Q: What does HSE give for monoclinic magnesium pyrovanadate (Mg2V2O7) (space group C2/m, no. 12) (-1.5% isotropic strain within the (100) plane)?
A: The theoretical smallest valence-to-conduction band gap at the same k-point is 4.335 eV.

Task: estimate the PET-OMAD-S+D3(BJ) (machine-learned potential) result for orthorhombic sodium thioarsenate (Na3AsS4) (space group Pmn2_1, no. 31) (cell parameters taken from Ag3AsS4) (remark: without LO-TO splitting).
Answer: top zone-centre optical mode 445 cm⁻¹

Q: What does PET-OMat-S (machine-learned potential) give for LaLu2Ag (space group P4mm)?
A: The highest Γ-point phonon frequency of the simulation cell is 106.6 cm⁻¹.

Q: What does HLE17 give for monoclinic Cs2CaCd2Se4 (space group C2/m, no. 12) (-1% isotropic strain within the (010) plane)?
A: The theoretical electronic band gap is 2.3 eV.

Task: estimate the HSE06+D3(BJ) result for monoclinic sulfur trioxide (SO3) (space group P2_1/c, no. 14) (+2.25% isotropic strain within the (001) plane).
Answer: mean atomic volume 14 Å³/atom
In experiments on unstrained SO3 (P21/c), the volume is 13.78 Å³/atom (diffraction).

Task: estimate the r2SCAN-L result for cubic MgSc3C (space group Pm-3m, no. 221).
Answer: average DOS within approximately ±0.2 eV of the Fermi level 1.079 states/eV per atom

Q: What does HSE give for BaAg2SnS2Se2 (space group C2) (+1% biaxial strain in the (001) plane)?
A: The theoretical smallest valence-to-conduction band gap at the same k-point is 1.764 eV, the strain energy per atom is 0.777 meV/atom and the mean in-plane stress (negative in compression) is 0.447 GPa.

Q: What does EAM (force field) give for trigonal Fe7Al2 (space group P-3m1, no. 164) (+2.4% isotropic strain within the (0001) plane)?
A: The strain energy per atom is 13.10 meV/atom and the mean in-plane stress (negative in compression) is 6.731 GPa.

Q: What does SCAN+rVV10 give for rhombohedral ordered InSe0.5S0.5 (space group R3m, no. 160)?
A: The E_f is -0.5 eV per atom.

Task: estimate the SevenNet-l3i5 (machine-learned potential) result for RhCuTe4 (space group P2/m) (+1.6% uniaxial strain along [100], other dimensions held) (remark: without LO-TO splitting).
Answer: top zone-centre optical mode 187 cm⁻¹

Task: estimate the r2SCAN+D3(BJ) result for ZrPt2Se6 (space group P-3m1) (at 8 GPa) (remark: without LO-TO splitting).
Answer: top zone-centre optical mode 284 cm⁻¹

Q: What does GFN1-xTB (tight binding) give for wurtzite indium phosphide (space group P6_3mc, no. 186) (-1.6% [11-20] uniaxial strain)?
A: The mean atomic volume is 27 Å³/atom.
Measurements on unstrained InP (F-43m) find a volume of 25.03 Å³/atom (diffraction).

Task: estimate the PET-OMat-S (machine-learned potential) result for triclinic BeZnSi2Sb3P (space group P1, no. 1).
Answer: mean atomic volume 24 Å³/atom

Q: What does r2SCAN+D3(BJ) give for chalcostibite copper antimony disulfide (remark: without LO-TO splitting)?
A: The top zone-centre optical mode is 350 cm⁻¹.
In the lab, CuSbS2 (chalcostibite, Pnma) shows a highest zone-centre phonon of 335 cm⁻¹ (film, Raman).

Q: What does HSE give for rhombohedral ZrMo4 (space group R-3m, no. 166)?
A: The average DOS within approximately ±0.2 eV of the Fermi level is 0.412 states/eV per atom.

Task: estimate the DFT-LDA result for Y2SiTe (space group P4/mmm).
Answer: theoretical electronic band gap 0.0 eV